PtNiRu2Si2 (P4/mmm) by HSE06 → bulk modulus B_0 240 GPa
ordered Sn2CTe0.5Se0.5 (P-6m2) by PBEsol → bulk modulus B_0 83 GPa
NbIrCo (P63/mmc) by HSE12 → bulk modulus B_0 308 GPa
Zr2PtSiGe (I4/m) by PET-OMat-S (machine-learned potential) → bulk modulus B_0 150 GPa
Zr2PtNi (Amm2) by PET-OMat-S (machine-learned potential) → bulk modulus B_0 150 GPa
Ga3Nb4 (I4/mmm) by PET-OMat-S (machine-learned potential) → bulk modulus B_0 135 GPa
C8H9N3O2Se2 (P-1) by LDA → bulk modulus B_0 18 GPa
La3Mn2O7 (I4/mmm) by PBEsol (remark: doubtful) → bulk modulus B_0 166 GPa
GeSi11 (P31m) by PET-OMAD-S (machine-learned potential) → bulk modulus B_0 83 GPa
NiZr2As2 (P63/mmc) by PBEsol → bulk modulus B_0 151 GPa
Ni6Ta7 (R-3m) by r2SCAN → bulk modulus B_0 231 GPa
Ir5Au (P4/mmm) by PBEsol → bulk modulus B_0 329 GPa
TiZnAl (P63/mmc) by PET-OMat-S (machine-learned potential) → bulk modulus B_0 105 GPa
Ni7Cu2 (C2/m) by EAM (force field) → bulk modulus B_0 169 GPa
AlIn2P2As (Cm), lattice parameters set to In2GaP2As values by r2SCAN → bulk modulus B_0 71 GPa
GaCo3Ru2 (Cmmm) by PET-OMat-S (machine-learned potential) → bulk modulus B_0 208 GPa
Pb3P4 (P-43m) by r2SCAN → bulk modulus B_0 35 GPa
Ag4Pd5 (C2/m) by PET-OMAD-S (machine-learned potential) → bulk modulus B_0 149 GPa
Bi3CuRh4La2 (P-4m2) by MACE-MPA-0 (machine-learned potential) (remark: doubtful: it relaxed to a cell whose proportions differ from the given one's by over 8%) → bulk modulus B_0 93 GPa
PbCa2Cl6 (P-31m) by r2SCAN+D3(BJ) → bulk modulus B_0 18 GPa
Pd2Co5W (Fmmm) by MACE-MPA-0 (machine-learned potential) → bulk modulus B_0 193 GPa
Ir8Si (I4/mmm) by PBEsol → bulk modulus B_0 354 GPa
PbPtMgLi (F-43m) by MACE-MPA-0 (machine-learned potential) → bulk modulus B_0 68 GPa
GaZn3Sr4 (Pmm2) by HSE06 → bulk modulus B_0 25 GPa
BiTiBaNaO6 (F-43m) by PBEsol → bulk modulus B_0 148 GPa
BeCu2PbTe4 (P1) by SevenNet-0 (machine-learned potential) → bulk modulus B_0 43 GPa
CdFe2Si (P4/mmm) by MACE-MPA-0 (machine-learned potential) → bulk modulus B_0 81 GPa
Al4CoMgO8 (F-43m) by HSE06 → bulk modulus B_0 207 GPa
AuEuTeF (P4/nmm) by r2SCAN → bulk modulus B_0 59 GPa
magnesium orthogermanate (C2/m) by PBEsol → bulk modulus B_0 148 GPa; vs experiment: Mg2GeO4 (Pnma): bulk modulus = 124.6 GPa (powder, synchrotron XRD in a diamond-anvil cell)
Zr3TaCr8 (R3m) by SevenNet-0 (machine-learned potential) → bulk modulus B_0 195 GPa
Mn2MgCl6 (C2/m) by r2SCAN+rVV10 (remark: not the ground state) → bulk modulus B_0 24 GPa